Calculated properties

As1 Si1 Te2 Ti2 (space group P-4m2) | rev-vdW-DF2 | volumetric mass density 6.03 g/cm3 | signed distance to the hull of all other phases (positive above) 39 meV/atom | total DOS at the Fermi energy 0.38 per eV per atom
Na2MgGeS4 (space group I-4) | DFT-r2SCAN | average volume per atom 24 Å³/atom
Ca2 P1 Rh3 (space group R-3m) | DFT-PBEsol | electron-phonon-coupling-weighted log-average phonon energy 15.7 meV | clean-limit London penetration depth 62 nm | clean-limit coherence length 248 nm | relative width of the superconducting gap distribution on the Fermi surface 83 % | λep⟨(ħω)²⟩ 181 meV²
Bi1 Na1 S2 (space group Cccm) | r²SCAN+rVV10 | net magnetic moment μ 0.0 μB per atom
Cr1 Ga2 S4 (space group C2/m) | r²SCAN+rVV10, averaged at 300 K | mean hole effective mass mh* 3.31 m_0
At1 Br1 F2 Sr2 (space group P4mm) | DFT-HSE06 | calculated direct band gap 4.67 eV
Bi1 O4 Ta1 (space group P2/c) | HSE06, of the electrons alone, at long wavelengths | birefringence magnitude 0.174 | refractive index (RI) 2.313
As1 Cd1 P1 (space group I2₁2₁2₁) | r²SCAN, on the structure from HSE06, of the electrons alone, at long wavelengths | n_r2SCAN 3.310 | Δn (r2SCAN) 0.419
Cd1 H2 O2 (space group P2₁) | rev-vdW-DF2 | polar well depth 55.7 meV/atom | polarisation reversal barrier 55.7 meV/atom
K2Ge(IO3)6 (space group P3) | DFT-r2SCAN | net magnetic moment μ 0.0 μB per atom
Ba2Zr2O5 (space group P4/mmm) | DFT-r2SCAN | average volume per atom 16 Å³/atom
Ag1 Al1 Be3 S5 (space group P3m1) | DFT-r2SCAN | ΔHf -1.1 eV atom⁻¹
Rb2O (space group Pnma) | r²SCAN+rVV10 | ΔHf -1.1 eV atom⁻¹ [experiment: Rb2O (Fm-3m): formation enthalpy -78.9 kcal/mol, or -1.14 eV/atom (marked doubtful in source)]
Ca1 Na1 S3 Se1 Ta1 (space group Pnma) | r²SCAN+rVV10 | net magnetic moment μ 0.0 μB per atom
Na1 Rb1 Te2 Zn1 (space group C2/m) | r²SCAN+rVV10 | lowest optical phonon frequency at Γ 30 cm-1 | top of the phonon spectrum at Γ with the LO–TO correction applied 238 cm-1
Li1 Ni2 Si1 (space group Fm-3m) | DFT-PBEsol | resistivity of a square wire of width 8 nm at room temperature 14.7 μΩ-cm
RbNbWO6 (space group P212121) | DFT-r2SCAN | ΔHf -2.5 eV atom⁻¹
B1 K1 Mg1 O3 (space group P2₁3) | DFT-r2SCAN | optical dielectric constant 2.37 | lowest optical phonon frequency at Γ 102 cm-1 | top of the phonon spectrum at Γ with the LO–TO correction applied 1393 cm-1 | average frequency ω_avg of the polar lattice vibrations 195 cm-1
Cs1 H1 O1 (space group R3m) | DFT-r2SCAN | ΔHf -1.4 eV atom⁻¹ [experiment: Cs1 H1 O1 (Cmcm): formation enthalpy -416.2 kJ/mol (298.15 K)]
HfO2 (space group P42/nmc) | DFT-r2SCAN | shear elastic modulus 63.8 GPa | Young modulus 173 GPa [experiment: HfO2 (P21/c): shear modulus 109.2 GPa (powder, sonic resonance at room temperature); HfO2 (phase not stated): Young's modulus 220 GPa]
ordered Rb₀.₂₅K₀.₂₅Na₀.₅Br (space group R-3m) | r²SCAN+rVV10 | ΔHf -1.9 eV atom⁻¹
Rb2SbCl5 (space group I4mm) | r²SCAN+rVV10 | ΔHf -1.7 eV atom⁻¹
Ba3 O4 Pb1 (space group R3m) | DFT-HSE06 | calculated E_gap 2.8 eV
Mo2 Se6 W1 (space group P3m1) | r²SCAN+D4 | average volume per atom 21 Å³/atom
marcasite-type FeSe2 (space group Pnnm) | DFT-r2SCAN | net magnetic moment μ 0.0 μB per atom
Al3 Ga2 Pt3 Si1 (space group I-4m2) | r²SCAN, from the optical spectrum | plasma frequency ωp of the free electrons 7.06 eV
Ca1 S2 Zr1 (space group R-3m) | DFT-r2SCAN | ΔHf -2.0 eV atom⁻¹
H1 O1 Tl1 (space group P2₁3) | DD-r²SCANH with spin-orbit coupling | calculated E_gap 3.6 eV
Ba1 Cu2 Sn2 (space group I4/mmm) | DFT-r2SCAN | net magnetic moment μ 0.0 μB per atom
Ca1 Cd1 In2 (space group P4/mmm) | DFT-r2SCAN | volumetric mass density 6.32 g/cm3 | signed distance to the hull of all other phases (positive above) 84 meV/atom | cohesive energy 2.35 eV atom⁻¹ | total DOS at the Fermi energy 0.49 per eV per atom
NaBiF4 (space group P3) | rev-vdW-DF2 | volumetric mass density 6.38 g/cm3 | signed distance to the hull of all other phases (positive above) -28 meV/atom
S2 Ti1 (space group P-3m1) | DFT-HSE06 | calculated direct band gap 1.19 eV